Simulation summary

| crystal | space group | system | method | remark | result | measured |
|---|---|---|---|---|---|---|
| orpiment (As2S3) | P21/c | on the r2SCAN+rVV10 structure | RPA | - | E_coh 2.96 eV/atom | As2S3 (phase not stated): cohesive energy = 3.32 eV per atom (heats of formation) |
| spinel CuRh2S4 | Fd-3m, #227 | - | vdW-DF3-opt2 | - | longitudinal wave velocity vl 5.38 km/s; shear sound velocity 2.44 km/s; Debye temperature 319 K | - |
| CsCl-type CsI | - | - | DFT-PBEsol | - | isotropic shear modulus 7.91 GPa; polycrystalline Young's modulus E 19.7 GPa; polycrystalline Poisson's ratio ν 0.244; stiffness matrix element C11 24.9 GPa; stiffness matrix element C12 6.8 GPa; stiffness matrix element C13 6.8 GPa | shear modulus = 7.2 GPa, Young's modulus = 18 GPa, Poisson's ratio = 0.26 (CsCl type), C11 = 24.6 GPa (CsCl structure, 298 K, adiabatic), C12 = 6.7 GPa (300 K) |
| tetragonal NdTe2 | P4/nmm, #129 | - | revPBE+D3 | - | volume per atom 29 A^3/atom | volume = 29.30 Å³/atom (diffraction) |
| Ba3Gd2P4S16 | Pbcn | - | vdW-DF3-opt2 | - | a-axis lattice constant 19.021 Å; b lattice parameter 10.229 Å; lattice parameter c 12.612 Å | a = 19.127, b = 10.28, c = 12.648 Å (293 K, diffraction, on the paper's own axes) |
| C15 NbCr2 | - | - | DFT-PBEsol | - | compression modulus 247 GPa | bulk modulus = 229.4 GPa (experiment quoted from Chu et al. 1995) |
| hexagonal Ba4Ge3S9Cl2 | P6_3, #173 | - | SCAN | - | formation energy -1.6 eV/atom | - |
| cubic ScF3 | - | - | vdW-DF-cx | - | stiffness matrix element C33 244 GPa; stiffness matrix element C44 18.7 GPa; stiffness matrix element C66 18.7 GPa | - |
| orthorhombic VOCl | Pmmn, #59 | - | MS2 | in its own antiferromagnetic order | magnetic moment 0.0 μ_B/atom | - |
| CsBi4Te6 | C2/m | - | BLYP | it relaxed far from the starting structure | volume per atom 43 A^3/atom | volume = 36.49 Å³/atom (293 K, diffraction) |
| cubic CeRh3 | Pm-3m, #221 | - | HSE06+D3 | - | formation energy -0.8 eV/atom | - |
| hexagonal ReB2 | P6_3/mmc, #194 | - | DFT (LDA) | - | volume per atom 9 A^3/atom | volume = 9.08 Å³/atom (diffraction) |
| orthorhombic NaGe3P3 | Pmc2_1, #26 | - | DFT-PBEsol | - | volume per atom 22 A^3/atom | volume = 22.51 Å³/atom (93 K, diffraction) |
| orthorhombic Ba2SmInTe5 | Cmc2_1, #36 | - | r2SCAN+D4 | - | volume per atom 37 A^3/atom | volume = 35.76 Å³/atom (153 K, diffraction) |
| tetragonal V5Si3 | - | - | vdW-DF2 | - | formation energy -0.3 eV/atom | formation enthalpy = -110.4 kcal/mol (298 K) |
| γ'-MoC | P63/mmc | - | PBE+D3 | - | compression modulus 350 GPa | - |